Formula & Space group & Case & Theory & Remark & Result & experimental value \\
\hline
MgC2 & P42/mnm & -1.5% biaxial strain in the (100) plane & DFT-PBEsol & - & V/N 12.4 Å3/atom & - \\
FePdS$_{2}$ & P$\bar{6}$m2, #187 & -1% strain applied along the [0001] axis & DFT-PBEsol & doubtful & magnetic moment 0.23 μ_B/atom & - \\
GaBN$_{2}$ & P$\bar{4}$m2, #115 & - & DFT-r2SCAN & - & elastic stiffness constant C$_{13}$ 176.7 GPa; elastic stiffness constant C$_{33}$ 525.9 GPa; elastic stiffness constant C$_{44}$ 212.8 GPa; Hill-averaged Poisson ratio 0.222; Vickers hardness H$_{V}$ from an empirical formula 27.61 GPa; polycrystalline longitudinal sound velocity 9.784 km s⁻¹ & - \\
PbNiC2O6 & R-3m & - & DFT-HSE06 & - & computed electronic band gap 4.32 eV & - \\
InB$_{3}$N$_{3}$P & Amm2, #38 & - & GFN1-xTB (tight binding) & - & V/N 15.6 Å3/atom & - \\
Ga2Al4As3Sb3 & P3m1 & - & GW (G₀W₀@HSE06) & - & computed electronic band gap 0.96 eV & - \\
Ti$_{3}$Fe$_{4}$Ga & P4/mmm, #123 & +3% (001) biaxial strain & PET-OMat-S (machine-learned potential) & - & E(ε) − E(0) 23.95 meV/atom; half-trace of the in-plane stress tensor (compression negative) 9.574 GPa & - \\
HfTi2C2 & P3m1 & at 5 GPa & DFT-HSE06 & - & computed electronic band gap 0.00 eV & - \\
Zr$_{4}$Ga$_{2}$S & C2/m, #12 & - & PET-OMat-S (machine-learned potential) & without LO-TO splitting & maximum zone-center phonon frequency (no LO-TO splitting) 381 1/cm & - \\
In$_{4}$SiO$_{8}$ & C2/m, #12 & - & DFT-r2SCAN & doubtful & m$_{h}$* (harmonic average over directions) 6.888 m_0 & - \\
fluorite AmO$_{2}$ & - & - & DFT-PBEsol & doubtful & D(E) averaged from about 0.2 eV below to about 0.2 eV above E$_{F}$ 0.965 states/eV per atom; average electron speed at the Fermi level 1.910 10⁵ m/s; spin polarization near E$_{F}$ 100 % & - \\
CuScO$_{2}$ & Fdd2, #43 & - & DFT-r2SCAN & - & computed direct band gap 2.622 eV & CuScO2 (3-layer polytype, R-3m): optical gap = 3.88 eV (powder, UV-vis absorption spectra) \\
C$_{14}$H$_{9}$I & Pnma, #62 & pressurized to 3 GPa & HSE06+D3(BJ) & doubtful & electron effective mass 1.12 m_0 & - \\
La3Ag2NiGa2Sn & Amm2 & - & MACE-MPA-0 (machine-learned potential) & - & V/N 23.5 Å3/atom & - \\
ThSi2-type YSi$_{2}$ & I4$_{1}$/amd, #141 & +1% equibiaxial strain in (110), other strain components zero & MN12-SX & - & D(E) averaged from about 0.2 eV below to about 0.2 eV above E$_{F}$ 0.315 states/eV per atom & - \\
PtTi$_{4}$Al$_{5}$ & P4/m, #83 & - & LDA (VWN) & - & D(E) averaged from about 0.2 eV below to about 0.2 eV above E$_{F}$ 0.621 states/eV per atom & - \\